First-principles data

With r2SCAN, we obtain for Heusler TiAlRu2 a B_0 of 227 GPa. Calculations on LiBiCl6 in #148 with PET-MAD-S 1.6 (machine-learned potential) yield a B_0 of 15 GPa. Calculations on Ti3Ni3Ge2Si in P-6 with MACE-MPA-0 (machine-learned potential) yield a B_0 of 155 GPa. With PBEsol, we obtain for L12 Pt3Sn in Pm-3m a B_0 of 232 GPa. Calculations on zinc blende HgTe with PBE yield a B_0 of 34 GPa. Experimentally, it has a bulk modulus of 45.5 GPa. With PET-MAD-S 1.6 (machine-learned potential), we obtain for BaBi2 in #191 a B_0 of 28 GPa. Calculations on SnGe4Si7 in #8 with PET-MAD-S 1.6 (machine-learned potential) yield a B_0 of 76 GPa. Calculations on Cd2HgSeTe2 in I-4m2 with PET-OMAD-S (machine-learned potential) yield a B_0 of 43 GPa. Calculations on hcp Cu in P63/mmc with PBEsol yield a B_0 of 164 GPa. Experimentally, Cu (Fm-3m) has a bulk modulus of 137.8 GPa. With PET-OMat-S (machine-learned potential), we obtain for TaSi2CGe2 in #44 a B_0 of 104 GPa. Calculations on Ba2GaTaO6 in P4/mmm with PBE yield a B_0 of 144 GPa. With r2SCAN, we obtain for wurtzite GaSb a B_0 of 54 GPa. In the lab, GaSb (zincblende, F-43m) shows a bulk modulus of 56 GPa. With LAK, we obtain for α-Sn in #227 a B_0 of 36 GPa. As measured, it has a bulk modulus of 43 GPa (diamond cubic (alpha)). Calculations on ZnIrAs2 in #160 with MACE-MPA-0 (machine-learned potential) yield a B_0 of 55 GPa. With PET-MAD-S 1.6+D3(BJ) (machine-learned potential), we obtain for HfSnI8 in #3 a B_0 of 13 GPa. With PBEsol, we obtain for DyPtBi in #216 a B_0 of 89 GPa.